Computed values

## SrAgCrTe3 (P21/m, no. 11), (010)-oriented surface, 8.4 Å thick film
HSE06 results
calculated band gap: 0.6 eV

## ordered Ga0.875Al0.125P0.75As0.25 (Cmm2, no. 35)
r2SCAN results
calculated width of the largest electronic gap close to E_F: 1.704 eV
calculated gap between the highest occupied and lowest unoccupied levels: 1.704 eV

## Hf2TaS4Se2 (C2/m, no. 12), isolated sheet, number of layers: 1
r2SCAN+D3(BJ) results
DOS within ~0.2 eV of E_F: 0.335 states/eV per atom

## A15 Nb3Al (Pm-3n, no. 223)
LDA results
calculated band gap: 0.0 eV
measured: band gap = 0 eV (a metal, no gap)

## CrPd8 (I4/mmm, no. 139), (100)-oriented surface, 12.3 Å thick film
r2SCAN results
remark: not the ground state
specific surface energy: 1.8 J/m2

## D0c Pt3Al, gallium substitutional on aluminum, substituted fraction x = 1/8
r2SCAN results
DOS within ~0.4 eV of E_F: 0.486 states/eV per atom

## Zr3O2 (R-3c, no. 167), (10-11)-oriented surface, 9.2 Å thick film
MS-PBEl results
work function: 2.7 eV

## Bi2GeO5 (Cmc21)
r2SCAN results
crystallographic density D_x: 8.079 g/cm³
nearest-neighbor distance averaged over all atoms: 1.962 Å
unit cell dimension a: 15.73 Å
unit cell dimension b: 5.522 Å
lattice parameter c: 5.400 Å
average bond length from Ge to its 4 closest atoms: 1.766 Å
measured: a = 15.667, b = 5.493, c = 5.376 Å (diffraction, on the paper's own axes)

## ordered Cs0.6Li0.4Br (Imm2, no. 44), neutral cesium vacancy (site 2 of 2), supercell size: 30 atoms, reference: pure elements
vdW-DF2 results
remark: doubtful: it includes the strain energy of another functional's geometry
E_form: 4.6 eV

## Cs2AuH5 (I4mm, no. 107)
r2SCAN results
unit cell dimension a: 6.275 Å
lattice parameter c: 9.398 Å

## Ba2Cu4Zn5 (C2/m, no. 12), (001)-oriented surface, 6.2 Å thick film
PBEsol results
remark: doubtful
DOS within ~0.2 eV of E_F: 0.594 states/eV per atom

## Sc3RuPd2 (P4/mmm, no. 123), neutral palladium vacancy, supercell size: 24 atoms, reference: pure elements
PET-MAD-S 1.6 (machine-learned potential) results
E_form: 2.5 eV

## monoclinic Na3ScF6, (001)-oriented surface, 8.1 Å thick film
r2SCAN results
EA: 0.7 eV

## Li8TaO6 (R-3, no. 148)
LDA results
DOS within ~0.4 eV of E_F: 0.360 states/eV per atom

## RuRhCoNi2 (Cm, no. 8)
WC results
remark: doubtful: it includes the strain energy of another functional's geometry
ΔE_mix vs. Cm RuRhCo3 and Cm RuRhNi3: 16.92 meV atom⁻¹

## TaWN (P4/nmm, no. 129), (100)-oriented surface, 7.7 Å thick film
rev-vdW-DF2 results
remark: doubtful
DOS within ~0.2 eV of E_F: 0.617 states/eV per atom